Sn₂CGe (space group Cm, No. 8) was studied in PET-MAD-S 1.6 (machine-learned potential) (remark: without LO-TO splitting), where its maximum zone-center phonon frequency (no LO-TO splitting) equals 568 cm^-1.

Within DFT-PBEsol, SnHfO₄ (space group P4̄2₁m, No. 113) is found to have a low-frequency dielectric constant of 18.2.

Within DFT-HSE06, ordered PbZr₀.₅Hf₀.₅O₃ (space group P4mm, No. 99) (on the lattice of Pb2ZrTiO6) is found to have a theoretical minimum direct energy gap of 3.803 eV.

Co5Pd (space group R32) was studied in EAM (force field), where its lowest zone-centre optic mode frequency (negative when imaginary) equals 111.4 cm^-1.

Within DFT-PBEsol, Ca3SrS (space group Pm-3m) is found to have a theoretical bandgap energy of 0.00 eV.

ordered BaZr₀.₅Ti₀.₅O₃ (space group Pmm2, No. 25) (-0.75% uniaxial strain along [001]) was studied in WC (remark: doubtful), where its orientationally averaged effective hole mass (harmonic average) equals 1.237 m_e.

Ga₃PO₇ (space group R3m, No. 160) (+3% biaxial strain in the (0001) plane) was studied in PBEsol+D3, where its effective mass of electrons equals 0.31 m_e.

Within MACE-MPA-0 (machine-learned potential), GaCo₂Ti (space group P4/mmm, No. 123) is found to have a lowest zone-centre optic mode frequency (negative when imaginary) of 147.0 cm^-1.

GaIn₅As₆ (space group P31m, No. 157) was studied in DFT-PBEsol, where its lowest zone-centre optic mode frequency (negative when imaginary) equals 40.07 cm^-1.

CdAu₆Li (space group P4/mmm, No. 123) (+3% shear strain between [110] and [001]) was studied in DFT-PBEsol, where its average nearest-neighbor distance equals 2.808 Å, its minimum distance from Li to its nearest neighbors equals 2.787 Å and its longest Li bond length in the first coordination shell equals 2.870 Å.

Experiment gives SiC (P63mc) a density of 3.21 g/cm³ (4H) and a = 3.074, c = 10.061 Å (4H). 4H-SiC (space group P63mc) was studied in DFT-r2SCAN, where its crystallographic density Dx equals 3.222 g cm⁻³, its average nearest-neighbor distance equals 1.884 Å, its a-axis length equals 3.078 Å, its length of lattice vector c equals 10.08 Å and its shortest interatomic distance involving Si equals 1.883 Å.

In the lab, unstrained RuSr2O4 (I4/mmm) shows a volume of 13.63 Å³/atom (295 K, diffraction). Within MACE-MPA-0 (machine-learned potential), layered perovskite RuSr₂O₄ (space group I4/mmm, No. 139) (+1.6% biaxial strain in the (001) plane) is found to have an atomic volume of 14.3 Å3/atom.

Within DFT (LDA), Ni₆BAs₂ (space group P6̄2m, No. 189) (remark: without LO-TO splitting) is found to have a maximum zone-center phonon frequency (no LO-TO splitting) of 536 cm^-1.

ordered In₀.₃₇₅Ga₀.₆₂₅Se₀.₇₅S₀.₂₅ (space group P3m1, No. 156) was studied in rev-vdW-DF2, where its atomic volume equals 26.0 Å3/atom.

Within EAM (force field), NiPtFe₂ (space group Pmmm, No. 47) (+0.8% biaxial strain in the (010) plane) is found to have a strain energy per atom of 0.273 meV atom⁻¹ and an average in-plane stress (σxx + σyy)/2 (tensile > 0) of 0.441 GPa.

Within DFT-PBE, V₂TaHfSi₄ (space group Pmmm, No. 47) is found to have a crystallographic density Dx of 7.969 g cm⁻³, an average nearest-neighbor distance of 2.574 Å, an a-axis length of 3.517 Å, a cell parameter along the b axis of 4.484 Å, a length of lattice vector c of 7.580 Å and a V-site bond length averaged over the 12 nearest neighbours of 2.790 Å.

Na2CaOF2 (space group P4/mmm) (-0.5% uniaxial strain along [001]) was studied in DFT-PBE, where its a-axis length equals 4.716 Å, its length of lattice vector c equals 4.572 Å, its crystallographic density Dx equals 2.288 g cm⁻³, its average nearest-neighbor distance equals 2.286 Å, its minimum distance from Ca to its nearest neighbors equals 2.286 Å and its longest Ca bond length in the first coordination shell equals 2.358 Å.

VTa₃O₁₀ (space group Pm, No. 6) (on the lattice of Ta3NbO10) was studied in DFT-PBE, where its average nearest-neighbor distance equals 1.874 Å and its V-site bond length averaged over the 6 nearest neighbours equals 1.977 Å.

Within r2SCAN+D3(BJ), 1T-HfSe₂ (space group P3̄m1, No. 164) (at 2 GPa) is found to have a ΔV/V of -5.286 %.

Within DFT-r2SCAN, NiTiGeSi (space group Pm, No. 6) is found to have a density of states within about 0.2 eV of the Fermi energy of 0.553 states/eV per atom.

Ga₂InN₃ (space group P3m1, No. 156) (+3% biaxial strain in the (0001) plane, other dimensions held) was studied in HSE06@PBE, where its theoretical bandgap energy equals 1.28 eV.

Within DFT-r2SCAN, Sc₃La₄LuSi₄ (space group C2/m, No. 12) (remark: doubtful: it includes the strain energy of another functional's geometry) is found to have a formation enthalpy of -0.67 eV per atom.

A free-standing 2D crystal of PbGeCTe (-2% biaxial strain in its plane) was studied in DFT-PBEsol, where its strain energy per atom equals 16.02 meV atom⁻¹ and its mean in-plane 2D stress (positive = tensile) equals -5.634 N/m.

cubic TaAgO₃ was studied in GW (G0W0@LDA), where its theoretical bandgap energy equals 2.84 eV.

PbSnHfTiO6 (space group F-43m) was studied in DFT-PBEsol, where its a-axis length equals 8.006 Å, its crystallographic density Dx equals 8.391 g cm⁻³ and its average nearest-neighbor distance equals 2.136 Å.

Cu₂La₂BaO₆ (space group I4/mmm, No. 139) (on the lattice of SrLa2Cu2O6) was studied in DFT-PBEsol, where its average nearest-neighbor distance equals 2.094 Å and its Ba-site bond length averaged over the 8 nearest neighbours equals 2.680 Å.

Within PET-OMat-S+D3(BJ) (machine-learned potential), Bi₃SbSeTe₅ (space group Cm, No. 8) is found to have an incompressibility of 36 GPa.

rock-salt AgCl (+3% biaxial strain in the (110) plane) was studied in GFN1-xTB (tight binding), where its strain energy per atom equals 5.546 meV atom⁻¹ and its average in-plane stress (σxx + σyy)/2 (tensile > 0) equals 1.339 GPa.

Within HSE06@PBE, Al₃BN₄ (space group P4̄3m, No. 215) is found to have a theoretical minimum direct energy gap of 4.674 eV.

Within DFT-PBEsol, AlGa₂P₃ (space group I4̄m2, No. 119) is found to have an incompressibility of 86 GPa.

Within DFT-PBE, LaPd2 (space group P6/mmm) is found to have an atomic volume of 23.3 Å3/atom.

Within HSE06@PBE, ordered MoS₁.₅Se₀.₅ (space group P3̄m1, No. 164) is found to have a theoretical minimum direct energy gap of 2.204 eV.